Calculated properties

Q: What does r2SCAN give for Rb2PdC2 (P-3m1)?
A: The theoretical electronic band gap is 1.73 eV.
In experiments on Rb2PdC2 (P-3m1), the optical gap is 2.77 eV (at the absorption edge's inflection point, at an unstated temperature, by diffuse reflectance, on a powder).

Task: estimate the HSE06 result for GaZnInO<sub>4</sub> (R3m, No. 160) (at 7.5 GPa).
Answer: theoretical electronic band gap 3.18 eV
In the lab, GaZnInO4 (phase not stated) at ambient pressure shows a band gap of 3.4 eV.